DFT results

Calculations on ordered In0.5Ga0.5Se (P-1) with DFT (PBEsol) yield a volume of 25.7 Å3/atom.
With BEEF-vdW, we obtain for NbZr (Fd-3m) a DOS within ~0.2 eV of EF of 1.771 states/eV per atom and an average electron speed at the Fermi level of 4.002 10⁵ m/s.
With vdW-DF3-opt2, we obtain for NiBaF6 (R-3m) (under uniaxial strain of +1% in the [1-100] direction) a strain energy per atom of 0.305 meV per atom and a uniaxial stress (tension positive) of 0.696 GPa.
Calculations on Sc6Bi2SbS3 (C2/m) with HSE06 hybrid DFT yield a volume of 21.5 Å3/atom.
With DFT (PBEsol), we obtain for ZrHfN2Se (C2/m) a volume of 14.8 Å3/atom.
With DFT (PBEsol), we obtain for Zn4CoMn (P4/mmm) a lattice parameter a of 2.753 Å, a unit-cell parameter c of 9.940 Å, a ρ of 8.274 g/cm³, a mean distance to the closest neighbouring atom of 2.508 Å, a min. Mn–1NN distance of 2.571 Å and a distance from Mn to its farthest first-shell neighbor of 2.753 Å.
With PET-OMAD-S+D3(BJ) (machine-learned potential), we obtain for RbScPH (P63mc) a volume of 24.0 Å3/atom.
With HSEsol, we obtain for Zn6Cu2Ag2LuLa (Imm2) (+1.6% isotropic strain within the (010) plane) a volume of 17.5 Å3/atom.
In the lab, NbNO (P21/c) shows a band gap of 2.1 eV (film). With AM05, we obtain for baddeleyite-type NbNO (P21/c) (+1.5% biaxial strain in the (010) plane, other dimensions held) a calculated energy gap of 1.68 eV.
Calculations on Bi2S2Te (C2/m) with HSE06+D3(BJ) yield an enthalpy of formation of -0.35 eV atom⁻¹.
Calculations on Cd3Be2S3Se2 (R3m) with HSE06 hybrid DFT yield a calculated direct gap Eg,dir of 1.685 eV.
With DFT (PBEsol), we obtain for Pt3GeSi2 (C222) a minimum optical phonon frequency ω_min at the Γ point (imaginary modes negative) of 54.22 cm-1.
In the lab, In2HgSe4 (I-4) shows a volume of 28.00 Å³/atom (diffraction). With revTPSS, we obtain for In2HgSe4 (P-42m) a volume of 29.3 Å3/atom.
Calculations on BeCd3Se4 (R3m) with r2SCAN meta-GGA yield a volume of 25.9 Å3/atom.
With SCAN, we obtain for TaNiCuAl (F-43m) a DOS within ~0.2 eV of EF of 0.422 states/eV per atom and an average electron speed at the Fermi level of 4.869 10⁵ m/s.
With r²SCAN+rVV10, we obtain for B4N2PAs (Pmm2) (remark: doubtful: the gap is so narrow that the bands may be inverted) a hole effective mass mh* harmonically averaged over directions of 0.263 m₀.